| Compound | Space group | System | Functional | Remark | Calculated band gap [eV] | experiment |
|---|---|---|---|---|---|---|
| Ba3Mg6Pt3Ag2Au | Fmm2 | biaxially strained by -1.5% in the (010) plane | HSE06 | - | 0.00 | - |
| Fe7Ni2 | P-3m1 | - | HSE06 | - | 0.00 | - |
| CsNiO2 | Cmcm | ferromagnetically ordered | PBEsol+SOC | doubtful: so small a gap may close between the k-points | 0.02 | - |
| La5Ag4Sn | P4/mmm | +2.25% shear, axes [110] and [001] | r2SCAN | - | 0.00 | - |
| keatite (SiO2) | P43212 | uniaxial [110] strain of -1.5% | r2SCAN | - | 6.29 | unstrained SiO2 (phase not stated): band gap = 9.0 eV (indirect) |
| SrCd6ZnAg3 | Amm2 | - | HSEsol+SOC | - | 0.00 | - |
| Ga4NAs2P | R3m | P = 7.5 GPa | revTPSS | - | 0.00 | - |
| BaSrCu3O5 | Pm | - | r2SCAN | - | 0.00 | - |
| CoMo2Ru3 | P-6m2 | - | PBEsol | - | 0.00 | - |
| TiSn2O6 | P-31c | - | MN15 | - | 6.06 | - |
| C9H5N | P-1 | at 2 GPa | HLE16 | - | 3.01 | - |
| Ti2NiSi2 | P4/mbm | in the Ti2IrSi2 lattice | r2SCAN | - | 0.00 | - |
| Y2MnS4 | Fd-3m | - | PBEsol | - | 0.64 | - |
| Pb3SeTe2 | C2/c | - | HSE06 | - | 1.02 | - |
| Fe2PtNiN | P4/mmm | P = 10 GPa | rVV10 | - | 0.00 | - |
| CdCl2 | R-3m | - | rev-vdW-DF2 | - | 3.26 | band gap = 6.4 eV (single crystal, near-normal-incidence reflectance) |